Simulation summary

Y7In3N2 in No. 139 | r2SCAN meta-GGA | magnetic moment: 0.00 μB per atom
Y2Te3 in Fddd | HSE06 hybrid DFT | calculated least direct gap: 1.17 eV
pyrite-type GeN2 | r2SCAN meta-GGA | lattice thermal conductivity along a at 300 K by the Boltzmann equation in r2SCAN: 77.26 W/(m K) | lattice thermal conductivity along b at 300 K by the Boltzmann equation in r2SCAN: 77.26 W/(m K) | lattice thermal conductivity along c at 300 K by the Boltzmann equation in r2SCAN: 77.26 W/(m K) | free path beyond which half of the heat is carried at 300 K by the Boltzmann equation in r2SCAN: 397.5 nm | mean lattice thermal conductivity with one isotope of each element at 300 K by the Boltzmann equation in r2SCAN: 85.58 W/(m K) | share of the heat-carrying phonons' scattering that is by four-phonon collisions at 300 K by the Boltzmann equation in r2SCAN: 1.7 %
YCu4Si3 in No. 123 | r2SCAN meta-GGA | product of λ and the phonons' mean square energy: 208 meV² | logarithmic mean energy of the phonons that couple in r2SCAN, with any correction for spin-orbit coupling: 20.2 meV
Pt3Si2 in No. 139 | r2SCAN meta-GGA | density: 14.75 g/cm³ | energy above competing phases: 387 meV/atom | cohesive energy: 5.63 eV/atom | states at Fermi level: 0.28 per eV per atom
BaRh2Ga2 in No. 139 | r2SCAN meta-GGA | shear modulus: 37 GPa | Young's modulus: 91 GPa
Li7NbO6 in No. 1 | HSEsol | calculated band gap: 5.56 eV
Hf3Cu4Ge2 in P-62m | r2SCAN meta-GGA | volume: 15.3 Å³ per atom
YCu2Si2 in No. 139 | r2SCAN+rVV10 | mean ε2 of the transitions between bands from 800 to 2500 nm: 19.3 | mean absorption of a small sphere in water from 700 to 1350 nm: 6.3 μm² per μm³ | mean absorption of a small sphere in water from 400 to 700 nm: 14.8 μm² per μm³
Zn2AsI in No. 122 | r2SCAN's bands fitted to HSE06's (with spin-orbit coupling) | band gap of the bands used, in HSE06 with spin-orbit coupling: 1.96 eV
AuGaSn in No. 129 | r2SCAN meta-GGA | phonon-limited resistivity at 300 K: 18.2 μΩ cm
OsSbTe in No. 14 | r2SCAN+rVV10 | volume: 22.4 Å³ per atom
Co2Mn3O8 in No. 31 | r2SCAN meta-GGA | formation energy: -1.81 eV per atom
Sr4As2O in No. 139 | DFT (PBEsol) | magnetic moment: 0.00 μB per atom
In7AlP8 in No. 216 | an optimally tuned hybrid with spin-orbit coupling | calculated band gap: 1.73 eV
MgCu2(11-20) slab in No. 194 | r2SCAN meta-GGA | surface energy: 1.41 J/m²
BaSrZnWO6 in No. 216 | r2SCAN meta-GGA | density: 7.28 g/cm³ | energy above competing phases: 13 meV/atom | cohesive energy: 5.71 eV/atom
LaYV2O8 in I-4m2 | HSE06 hybrid DFT | volume: 14.2 Å³ per atom
Sr2ScO3 in No. 71 | r2SCAN meta-GGA | magnetic moment: 0.00 μB per atom
Zn3WN4 in Pmn21 | DD-r2SCANH with spin-orbit coupling | calculated band gap: 4.19 eV; vs experiment: band gap = 4.0 eV (powder, diffuse reflectance)
MnGaAl3 in No. 74 | r2SCAN meta-GGA | largest atomic moment: 2.29 μB | magnetisation: 0.00 T | size of the spin polarisation at Fermi level: 0.00 % | lead of parallel spins over the best other order: -52 meV per magnetic atom
Ba2Sr2CaTi5O15 in Pm | r2SCAN with independent particles and HSE06's gap, where absorption reaches 1 per μm (remark: by direct transitions alone, 0.58 eV above the indirect gap) | photon energy at which absorption reaches 1 per μm: 4.07 eV
RbPrO2 in No. 166 | r2SCAN meta-GGA | shear modulus: 42 GPa | Young's modulus: 106 GPa
SrMnF6 in R-3 | r2SCAN+U | formation energy: -3.23 eV per atom
Ag2ZnSiTe2S2 in No. 5 | HSE06 hybrid DFT | magnetic moment: 0.00 μB per atom
Na5UO5 in No. 12 | r2SCAN meta-GGA | formation energy: -2.31 eV per atom
CoPt8 in No. 139 | r2SCAN meta-GGA | formation energy: -0.08 eV per atom
La3HgO in Pm-3m | r2SCAN meta-GGA | bulk modulus: 71 GPa
Li4MgHg3(114) slab in No. 71 | r2SCAN meta-GGA | surface energy: 0.64 J/m²
BaGe4O9 in No. 150 | HSE06, with r2SCAN's spin-orbit correction | calculated band gap in the photodiode: 5.22 eV
La3GaOS5 in Pnma | r2SCAN meta-GGA | electronic permittivity by r2SCAN: 6.41
CeGeO4 in No. 141 | r2SCAN meta-GGA | formation energy: -2.73 eV per atom